DFT results

BaSr3O3 [Imm2]
functional: PBEsol+D3(BJ)
calculated band gap: 0.3 eV

cadmoselite (cadmium(II) selenide), +2.4% uniaxial deformation along [1-100]
functional: optB88-vdW
volume: 30 Å³ per atom
measured: unstrained CdSe (P63mc): volume 28.05 Å³/atom (diffraction)

C20H10N2 [P-1], at 2 GPa
functional: GW (G0W0 from HSE06)
calculated smallest direct gap: 2.280 eV

tetragonal GaFeLa2C [P4/mmm]
functional: PET-OMat-S (machine-learned potential)
volume: 21 Å³ per atom

cubic AuNiNb6 [Pm-3]
functional: HISS+SOC
volume: 17 Å³ per atom

rhombohedral Be2Cd3Se4Te [R3m]
functional: DFT (r2SCAN)
calculated smallest direct gap: 0.552 eV

HgSnSe [P4/nmm]
functional: DFT-LDA
remark: doubtful: it includes the strain energy of another functional's geometry
formation energy: -0.3 eV per atom

rhombohedral Pt6Ta7 [R-3m], -1.5% [11-20] uniaxial strain, lateral dimensions fixed
functional: EAM (force field)
energy relative to the unstrained cell: 3.080 meV/atom
uniaxial stress, positive in tension: -3.816 GPa

orthorhombic InAu6Ge [Pmmm]
functional: DFT (PBEsol)
volume: 18 Å³ per atom

monoclinic HgCu2GeSe3Te [Cm], +3.6% [010] uniaxial strain, lateral dimensions fixed
functional: hybrid DFT (HSE06)
remark: doubtful
calculated band gap: 0.3 eV

tetragonal GaIn3As3P [P4/mmm]
functional: DFT (r2SCAN)
formation energy: -0.1 eV per atom

orthorhombic RhMo2Nb3 [Cmmm]
functional: MACE-MPA-0 (machine-learned potential)
shear modulus (Hill average): 83.08 GPa
Young's modulus (Hill average): 223.6 GPa
Poisson's ratio (Hill average): 0.346
longitudinal speed of sound in a polycrystal: 6.078 km/s
transverse speed of sound in a polycrystal: 2.950 km/s
elastic Debye temperature: 386.7 K

tetragonal AlZnSc2 [P4/mmm]
functional: hybrid DFT (HSE06)
bulk modulus: 81 GPa

Ga4Al3P3Sb4 [R3m]
functional: SevenNet-0 (machine-learned potential)
shear modulus (Hill average): 16.82 GPa
Young's modulus (Hill average): 45.12 GPa
elastic constant C11: 71.69 GPa
elastic constant C12: 34.02 GPa
elastic constant C13: 31.50 GPa
elastic constant C33: 91.35 GPa

monoclinic TaF3Br [C2/m]
functional: SevenNet-0+D3(BJ) (machine-learned potential)
remark: doubtful: it relaxed to a cell whose proportions differ from the given one's by over 8%
bulk modulus: 19 GPa

monoclinic PtPd2C2 [C2]
functional: DFT (r2SCAN)
lattice constant a: 9.916 Å
lattice constant b: 5.652 Å
lattice constant c: 5.187 Å
density: 11.45 g/cm³
mean distance to the nearest neighbour: 2.040 Å
β of the conventional cell: 120.4 °

orthorhombic GaSCl [Amm2]
functional: rev-vdW-DF2
volume: 26 Å³ per atom

triclinic GaY3Se4S2 [P1], under biaxial strain of +2.4% in the (001) plane
functional: DFT (r2SCAN)
volume: 26 Å³ per atom

hafnium lead carbide MAX phase
functional: DFT (r2SCAN)
density of states within about 0.2 eV of the Fermi level: 0.359 states/eV per atom

orthorhombic Hg2Mg5Ba [Immm]
functional: DFT (PBEsol)
volume: 26 Å³ per atom

tetradymite-type Bi2Te2Se [R-3m], +1.5% [1-100] uniaxial strain, lateral dimensions fixed
functional: MACE-MPA-0+D3(BJ) (machine-learned potential)
energy relative to the unstrained cell: 1.562 meV/atom
uniaxial stress, positive in tension: 1.018 GPa

tetragonal In2Ru [I4/mcm], lattice fixed to that of RuSn2
functional: DFT (PBEsol)
density of states within about 0.4 eV of the Fermi level: 0.681 states/eV per atom
shear modulus (Hill average): 51.31 GPa
Young's modulus (Hill average): 118.0 GPa
elastic constant C11: 122.9 GPa
elastic constant C12: 78.56 GPa
elastic constant C13: 15.71 GPa

hcp copper
functional: MACE-MPA-0 (machine-learned potential)
elastic constant C44: 38.57 GPa
Poisson's ratio (Hill average): 0.341
longitudinal speed of sound in a polycrystal: 4.680 km/s
transverse speed of sound in a polycrystal: 2.296 km/s
elastic Debye temperature: 335.0 K
measured: Cu (Fm-3m): Poisson's ratio 0.36 (commercially pure), longitudinal speed of sound 5.01 km/s (298 K), transverse speed of sound 2260 m/s (mean value); Cu (fcc, Fm-3m): Debye temperature 315 K (298 K)

rhombohedral MnK2GeF6 [R-3], +2% (0001) biaxial strain, out-of-plane dimension fixed
functional: PBEsol+DMFT
calculated band gap: 5.1 eV